Computed values

W2SSe3 (Pmn21), sheet, 3 layers
functional: GGA-PBE
remark: doubtful
electron affinity χ: 4.36 eV

ordered Sn0.25Ge0.75 (R3m, no. 160), (11-20) slab, 6.4 Å film, hydrogen-capped
functional: r2SCAN+rVV10
electron affinity χ: 3.65 eV

LiAlS2 (R3m, no. 160), (11-20) slab, 9.5 Å film
functional: HSE06@PBE
electron affinity χ: 3.48 eV

PbSn4Se5 (I4/mmm), (100) surface, 8.5 Å film
functional: GGA-PBEsol
electron affinity χ: 3.87 eV

2H-WTe2, 2D sheet, 1 layer
functional: MS2
electron affinity χ: 3.71 eV

Hf3S4Se2 (Cm, no. 8), 2D sheet, 2 layers
functional: GGA-PBEsol
electron affinity χ: 5.20 eV

NaCl-type TlBr, (110) slab, 4.6 Å film
functional: HSE06@PBE
electron affinity χ: 2.07 eV

ScAlN2 (P3m1), (11-20) surface, 5.0 Å film
functional: r²SCAN
electron affinity χ: 2.27 eV

ordered AlP0.5Sb0.5 (Cm, no. 8), (010) slab, 10.4 Å film
functional: GGA-PBE
electron affinity χ: 4.45 eV

Ga2Al3As4Sb (R3m, no. 160), (11-20) slab, 4.1 Å film
functional: GGA-PBEsol
electron affinity χ: 3.79 eV

γ-InSe (R3m), sheet, 2 layers
functional: DFT-LDA
electron affinity χ: 5.01 eV
expt.: InSe (layered, R3m): electron affinity = 4.45 eV (few layers)

bulk Janus 3R-MoSSe, 2D sheet, 2 layers
functional: PBE+D3(BJ)
remark: doubtful
electron affinity χ: 3.57 eV